Computed values

DFT-LDA gives a thin (010)-oriented layer of Ti2GaSi (thickness ≈ 10 Å, indices referred to the ordered cell, Cd substituted for the outermost Ga) a magnetic moment of 0.13 μB per atom. DFT-LDA gives L10 NiFe in No. 123 a magnetic moment of 1.52 μB per atom. As measured, Fe0.5Ni0.5 (alloy, Fm-3m) has a saturation moment per atom of 1.56 μB (single crystal, 300 K, disordered, volume magnetization). DFT (PBEsol) predicts that CoFe in No. 166 has a magnetic moment of 2.29 μB per atom. Measurements on CoFe (Pm-3m) find a net moment of 2.42 μB/atom (at room temperature, by vibrating sample magnetometry, on an annealed powder). DFT (PBEsol) predicts that a corundum V2O3(0001) slab (4.7 Å thick) has a magnetic moment of 0.78 μB per atom. DFT (PBE) gives a rutile CrO2(100) slab in No. 136 (6.6 Å thick) a magnetic moment of 0.67 μB per atom. DFT-LDA predicts that a thin (001)-oriented layer of Fe (thickness ≈ 8 Å, Ni substituted for the outermost Fe) (remark: doubtful: the cells may be in different spin or electronic states, so their differences needn't come from the stated change) has a magnetic moment of 1.57 μB per atom. DFT (PBEsol) gives a SmCd(110) slab in No. 221 (5.5 Å thick) a magnetic moment of 3.24 μB per atom. DFT (PBE) gives Co in Fm-3m a magnetic moment of 1.68 μB per atom. When it is measured, the saturation moment per atom is 1.7 μB (close-packed cubic). DFT-LDA predicts that TiFeCl6 in R3 has a magnetic moment of 0.50 μB per atom. DFT (PBEsol) predicts that CoCu in No. 187 has a magnetic moment of 0.78 μB per atom. DFT (PBE) predicts that Fe2CoNi in I-4m2 has a magnetic moment of 1.90 μB per atom. r2SCAN meta-GGA gives a NiAs-type CrTe(11-20) slab in No. 194 (4.0 Å thick) a magnetic moment of 2.00 μB per atom.